DFT results

crystal; symmetry; system; experimental value; functional; remark; result
tetragonal MoTa₂Ti; No. 123; -; -; GGA-PBEsol; -; "lowest optical phonon at the zone centre (negative if imaginary) 80.10 cm⁻¹; resistivity from phonons at 300 K (in the basal plane) 25.20 μΩ cm; resistivity from phonons at 300 K (along c) 38.88 μΩ cm; electron-phonon coupling constant λ 1.109; electrons' mean free path at 300 K 2.348 nm"
tetragonal HfMgN₂; No. 141; +3.6% uniaxial strain along [100]; -; PET-OMat-S (machine-learned potential); -; volume 11.5 Å³/atom
Sc2RuAgC; P4/mmm; -; -; r²SCAN; -; energy of formation -0.49 eV/atom
spinel TiS₂; -; -; TiS2 (P-3m1): formation enthalpy -407 kJ/mol (powder, thermochemical tables of Kubaschewski et al.); WC; doubtful: it includes the strain energy of another functional's geometry; energy of formation -1.45 eV/atom
tetragonal TiSiO₄; No. 119; -; -; MS2; doubtful: it includes the strain energy of another functional's geometry; energy of formation -2.79 eV/atom
tetragonal ZrBaO₃; No. 140; -; ZrBaO3 (perovskite, Pm-3m): band gap 5.0 eV (powder, optical spectroscopy); HSE06; -; calculated band gap 4.73 eV
orthorhombic BiNi₆Sb; No. 65; -; -; GGA-PBEsol; -; density of states within about 0.2 eV of the Fermi level 0.813 states/eV per atom
monoclinic BaKBO₃; No. 12; -; -; GGA-PBEsol; -; "lowest optical phonon at the zone centre (negative if imaginary) 56.08 cm⁻¹; mean electronic relative permittivity 3.197; long-wavelength refractive index (mean over directions) 1.788"
NiWO4; P2/c; +3% biaxial strain in the (100) plane; unstrained NiWO4 (P2/c): ordered moment 2.25 μB (single crystal, for Ni, single-crystal neutron diffraction); r2SCAN+rVV10; not the ground state; largest spin moment on one atom 1.702 μB
trigonal As₅P₃; No. 156; -; -; LDA; doubtful: it relaxed to a cell whose proportions differ from the given one's by over 8%; energy of formation 0.10 eV/atom
tetragonal ordered Hf₀.₅Zr₀.₅Ge; No. 123; -; -; LDA; -; calculated band gap 0.00 eV
full-Heusler TiRh₂Mn; -; on the lattice of MnRh2Ga; -; r²SCAN; without LO-TO splitting; top optical phonon 265 cm-1
orthorhombic ordered In₀.₇₅Ga₀.₂₅P; No. 38; on the lattice of In3GaAs4; In0.75Ga0.25P (P63mc): band gap 1.6 eV (nanostructure, 10 K, photoluminescence assigned to band-to-band emission); LDA; -; calculated band gap 0.00 eV
rhombohedral FeLu₂KO₆; No. 148; -; -; CHGNet 0.3.0+D3(BJ) (machine-learned potential); -; volume 13.8 Å³/atom
tetragonal Ru₂YGeP; No. 107; -; -; GGA-PBEsol; -; "lowest optical phonon at the zone centre (negative if imaginary) 130.1 cm⁻¹; resistivity from phonons at 300 K (in the basal plane) 20.13 μΩ cm; resistivity from phonons at 300 K (along c) 8.187 μΩ cm; electron-phonon coupling constant λ 0.250; electrons' mean free path at 300 K 10.83 nm"
tetragonal VCu₂AuSe₄; No. 111; -; -; HISS+SOC; -; elastic Debye temperature 204.2 K